DFT results

compound & symmetry & method & result & experiment \\
\hline
orthorhombic barium titanium selenide & Cmc2_1, #36 & HSE06 & computed direct gap E_g^dir 0.05 eV & BaTiSe3 (P31c): band gap 0.2 eV (lowest absorption edge in polarised infrared transmission) \\
monoclinic CaZr2F10 & C2/m, #12 & PBE0 & computed direct gap E_g^dir 9.77 eV; mass per unit volume 2.94 g/cm3 & - \\
rhombohedral NaGa2H7 & R-3c, #167 & HSE06 & computed direct gap E_g^dir 5.39 eV & - \\
monoclinic NaCaCr2O6 & Pc, #7 & r2SCAN+U & computed direct gap E_g^dir 0.57 eV & - \\
monoclinic BiHgS2Br & C2/m, #12 & r2SCAN & computed direct gap E_g^dir 1.61 eV & - \\
trigonal CsBa2Th2NbO9 & P-3m1, #164 & HSE06 & computed direct gap E_g^dir 4.48 eV; mass per unit volume 7.18 g/cm3; decomposition energy ΔE_d (compound minus competing phases) 105 meV/atom & - \\
triclinic S2O7I3Cl3 & P1, #1 & HSE06 & computed direct gap E_g^dir 3.07 eV & - \\
NaScSe2 & R-3m & HSEsol & computed direct gap E_g^dir 3.00 eV; mass per unit volume 4.19 g/cm3; decomposition energy ΔE_d (compound minus competing phases) -136 meV/atom & - \\
monoclinic sodium metaborate & P2_1/c, #14 & HSE06 & computed direct gap E_g^dir 6.05 eV & - \\
monoclinic Ba2Cd(BO3)2 & C2/m, #12 & r2SCANh & computed direct gap E_g^dir 4.89 eV; mass per unit volume 5.61 g/cm3; decomposition energy ΔE_d (compound minus competing phases) -30 meV/atom & - \\
triclinic calcium carbonate & P-1, #2 & HSE06 & computed direct gap E_g^dir 7.04 eV & - \\
rhombohedral Rb3I2 & R32, #155 & HSE06 & computed direct gap E_g^dir 0.33 eV & - \\